Computed values

trigonal C4 Hf3 N2 Zr3 (space group P-3m1), V_Zr^{0} (next to 3 C and 3 N), 36-atom cell / GGA-PBEsol / D(E) averaged from about 0.4 eV below to about 0.4 eV above EF: 0.180 states/eV per atom
trigonal Ba3 Nb2 O9 Ti1 (space group P-3m1) / r2SCAN-L / D(E) averaged from about 0.4 eV below to about 0.4 eV above EF: 0.258 states/eV per atom
monoclinic Ge1 Mg3 N8 Si4 (space group C2), V_N^{0} (site 3 of 4), 32-atom cell, from the pure elements / WC (remark: doubtful: it includes the strain energy of another functional's geometry) / formation energy: 4.3 eV
orthorhombic Al4 C1 O4 (space group Cmc2_1), Ti_Al (site 2 of 3), 1 in 24 / GW (G₀W₀@r2SCAN) / calculated largest eigenvalue gap in the neighborhood of the Fermi level: 3.457 eV / calculated energy gap between occupied and unoccupied states: 1.879 eV
Hf4Zr2AlAs2 (space group Amm2) / DFT-LDA / D(E) averaged from about 0.4 eV below to about 0.4 eV above EF: 0.457 states/eV per atom
CaScCu2Ge2 (space group P-3m1) / HSE06 hybrid DFT (remark: doubtful: it includes the strain energy of another functional's geometry) / ΔEf: -0.6 eV per atom
tetragonal O2 V1 (space group I4_1/amd) / GGA-PBEsol / V/N: 11 Å³/atom; vs observed: O2 V1 (P21/c): volume = 9.79 Å³/atom (diffraction)
WMo3CrC5 (space group Amm2), Co substituting for Cr, 1 in 5 / r2SCAN meta-GGA / energy of substitution: 1.7 eV
rhombohedral C1 Nb2 Sb1 (11-20) surface (space group R-3m), 9.8 Å film / GGA-PBEsol / surface energy per unit area: 2.1 J/m²
monoclinic Au1 Mn1 O3 (100) surface (space group P2_1/m), 8.9 Å film / r2SCAN meta-GGA (remark: not the ground state) / electron work function: 6.8 eV
tetragonal Cr3 Mn4 (space group I4/mmm) / DFT-LDA (remark: doubtful: it includes the strain energy of another functional's geometry) / ΔEf: 0.1 eV per atom
La6Pd6Ag6Al11Ga (space group Cmm2) / HSE06 hybrid DFT / D(E) averaged from about 0.4 eV below to about 0.4 eV above EF: 0.532 states/eV per atom
Mg4Pt2InAl (space group P-6m2), (11-20) surface, 11.2 Å film / HSE06 hybrid DFT / electron work function: 4.3 eV
Ca2In4O7N (space group P1), far pair / PBE0 (remark: doubtful: it includes the strain energy of another functional's geometry) / binding energy Eb of the defect pair (negative for attraction): -0.029 eV
HfSnS4 (space group P3m1), neutral S vacancy (site 4 of 8), 48-atom cell, from the pure elements / HSE06+D3(BJ) (remark: doubtful: it includes the strain energy of another functional's geometry) / formation energy: 2.2 eV
tetragonal ordered Ta0.75Nb0.25Co2 (space group P-4m2), Zr_Ta (next to 12 Co and 4 Ta), 1 in 6 / GGA-PBEsol / energy of substitution: -0.2 eV